DFT (r2SCAN) gives Al3PAs2 (P3m1) ((10-10)-plane biaxial strain: +2%, cell clamped out of plane) a hole mass (harmonic mean over directions) of 0.298 m_e.
PET-OMAD-S (machine-learned potential) predicts that the Zr-Hg compound ZrHg3 (Pm-3m) has a volume of 20.7 Å³/atom. Experiment gives ZrHg3 (Pm-3m) a volume of 20.79 Å³/atom (diffraction).
PET-MAD-S 1.6 (machine-learned potential) predicts that HfWMoC2 (hafnium tungsten molybdenum carbide) (R3m) (remark: without LO-TO splitting) has a top optical phonon of 571 cm-1.
DFT (PBEsol) predicts that cadmium diarsenide (I4122) has a lowest optical phonon at the zone centre (negative if imaginary) of 49.82 cm⁻¹, a mean lattice thermal conductivity at 300 K of 3.056 W/(m K), a lattice thermal conductivity across the c axis at 300 K of 2.228 W/(m K), a lattice thermal conductivity along the c axis at 300 K of 4.712 W/(m K) and a mean lattice thermal conductivity at 300 K with a single isotope of each element of 3.074 W/(m K).
DFT (PBEsol) predicts that B11 TiAg (P4/nmm) (+1.5% (001) biaxial strain) has a strain normal to the (001) plane of -1.767 %.
DFT (r2SCAN) predicts that tetragonal calcium carbide has an energy of formation of -0.21 eV/atom. Measurements on it find a formation enthalpy of -62.7 kJ/mol (298 K).
PET-OMAD-S (machine-learned potential) gives SnGe4C (I-4m2) a shear modulus (Hill average) of 31.51 GPa, a Young's modulus (Hill average) of 83.39 GPa, an elastic constant C11 of 118.3 GPa, an elastic constant C12 of 55.91 GPa, an elastic constant C13 of 60.30 GPa and an elastic constant C33 of 118.5 GPa.
DFT (PBEsol) predicts that MgAgAs-type LuNiSb has a Poisson's ratio (Hill average) of 0.241, a longitudinal speed of sound in a polycrystal of 4.444 km/s, a transverse speed of sound in a polycrystal of 2.597 km/s and an elastic Debye temperature of 317.4 K. In experiments on LuNiSb (F-43m), the longitudinal speed of sound is 4.5 km/s (polycrystal, 295 K, ultrasonic pulse measurement) and the transverse speed of sound is 2.585 km/s (polycrystal, 295 K, ultrasonic pulse measurement).
WC predicts that antifluorite lithium selenide (uniaxial ε_[111] = +2%, ε⊥ = 0) has a theoretical smallest direct gap of 3.197 eV.
DFT (LDA) predicts that bct indium (under uniaxial strain of +2.4% in the [100] direction) has a volume of 25.0 Å³/atom. As measured, unstrained In (I4/mmm) has a volume of 26.02 Å³/atom (diffraction).
DFT (PBEsol) gives hexagonal diamond silicon (P63/mmc) (-1.5% (10-10) biaxial strain) a bulk modulus of 102 GPa. In experiments on unstrained Si (diamond, Fd-3m), the bulk modulus is 99 GPa.
PET-OMAD-S (machine-learned potential) predicts that B1 lead sulfide (input structure: Pmmn, No. 59) has a volume of 25.7 Å³/atom. As measured, it has a volume of 25.91 Å³/atom (150 K, diffraction).
DFT (LDA) predicts that RbAg3Cl4 (rubidium silver chloride) (Pm-3m) has a bulk modulus of 49 GPa.
DFT (PBEsol) predicts that alpha-potassium bifluoride (I4/mcm) (at a pressure of 16 GPa) has a lattice constant a of 5.224 Å, a lattice constant c of 5.948 Å, a density of 3.195 g/cm³, a mean distance to the nearest neighbour of 1.464 Å, a shortest distance from K to its first shell of neighbours of 2.479 Å and a longest distance from K to its first shell of neighbours of 2.479 Å. Experimentally, KHF2 (tetragonal, I4/mcm) at ambient pressure has a = 5.67, c = 6.81 Å. Experimentally, KHF2 (α, I4/mcm) at ambient pressure has a density of 2.37 g/cm³ (relative density).
DFT (PBE) predicts that SrAl2Ge2 (strontium aluminum germanide) (P-3m1) has a volume of 23.7 Å³/atom.
DFT (PBEsol) predicts that SrAlGeH (P3m1) (-1% biaxial strain in the (0001) plane) has a lattice constant a of 4.188 Å, a lattice constant c of 4.872 Å, a density of 4.225 g/cm³, a mean distance to the nearest neighbour of 2.110 Å, a shortest distance from Sr to its first shell of neighbours of 2.463 Å and a longest distance from Sr to its first shell of neighbours of 2.463 Å. Measurements on unstrained SrAlGeH (P3m1) find a = 4.244 Å (powder diffraction).
PET-OMAD-S (machine-learned potential) gives NaLiN2O6 (R-3) a volume of 10.9 Å³/atom.
rev-vdW-DF2 predicts that boron nitride (P-6m2) has a bulk modulus of 139 GPa. Experimentally, BN (zincblende, F-43m) has a bulk modulus of 382 GPa (angle-dispersive XRD).
DFT (PBE) predicts that rock-salt titanium nitride has a density of states within about 0.4 eV of the Fermi level of 0.411 states/eV per atom.
DFT (r2SCAN) gives the Ni-Rh-Al compound NiRhAl2 (P4/mmm) a bulk modulus of 193 GPa.
BLYP gives zinc-blende SiGe (F-43m) (+1% (001) biaxial strain) (remark: doubtful) a mean electron mass of 0.03 m_e.
DFT (PBE) predicts that rock-salt calcium selenide (Fm-3m) has a mean electron mass of 0.40 m_e.
PBE+D3(BJ) predicts that Al2NP (R3m) (-2.4% biaxial strain in the (0001) plane) has an elastic constant C44 of 44.69 GPa, an energy relative to the unstrained cell of 12.12 meV/atom, a mean in-plane stress, positive in tension of -5.758 GPa and a Poisson's ratio (Hill average) of 0.318.
PET-OMAD-S (machine-learned potential) gives half-Heusler ScPdSb (F-43m) a longitudinal speed of sound in a polycrystal of 4.687 km/s, a transverse speed of sound in a polycrystal of 2.462 km/s and an elastic Debye temperature of 298.2 K.
DFT (PBEsol) gives BAsO4 (I-4) (on the lattice of BPO4) an elastic constant C33 of 119.2 GPa, an elastic constant C44 of 57.76 GPa, a Poisson's ratio (Hill average) of 0.255, a longitudinal speed of sound in a polycrystal of 5.686 km/s, a transverse speed of sound in a polycrystal of 3.263 km/s and an elastic Debye temperature of 490.4 K.
DFT (LDA) predicts that fluorite-type LaH2 (Fm-3m) (at 2.5 GPa) has a theoretical band gap of 0.00 eV. Measurements on LaH2 (Fm-3m) at ambient pressure find a band gap of 0 eV (a metal, no gap).
PET-MAD-S 1.6 (machine-learned potential) gives the Li-Ga compound LiGa2 (Fm-3m) a longitudinal speed of sound in a polycrystal of 3.321 km/s, a transverse speed of sound in a polycrystal of 1.417 km/s and an elastic Debye temperature of 185.9 K.
GW (G0W0@PBEsol) gives chalcopyrite-type LiPN2 (under uniaxial strain of +2% in the [100] direction) a theoretical smallest direct gap of 6.253 eV.
DFT (PBEsol) gives TaAl2B6 (R-3m) a density of states within about 0.4 eV of the Fermi level of 0.153 states/eV per atom, a shear modulus (Hill average) of 144.7 GPa, a Young's modulus (Hill average) of 358.5 GPa, a highest zone-centre vibration of the computed cell of 991.6 cm⁻¹, a Poisson's ratio (Hill average) of 0.238 and a longitudinal speed of sound in a polycrystal of 8.143 km/s.
DFT (PBEsol) predicts that GaAlSb2 (gallium aluminum antimonide) (I-42d) has a transverse speed of sound in a polycrystal of 2.478 km/s and an elastic Debye temperature of 267.1 K.
DFT (PBEsol) gives alpha-nickel(II) sulfide (under uniaxial strain of -2.4% in the [1-100] direction) a density of states within about 0.2 eV of the Fermi level of 0.604 states/eV per atom, a Drude plasma energy (mean over directions) of 4.689 eV, a resistivity times mean free path, ρλ (mean over directions) of 10.12 10⁻¹⁶ Ω m², an energy relative to the unstrained cell of 1.845 meV/atom and a uniaxial stress, positive in tension of -2.074 GPa.
DFT (LDA) gives InAl3P4 (indium aluminum phosphide) (I-42m) an energy of formation of -0.51 eV/atom.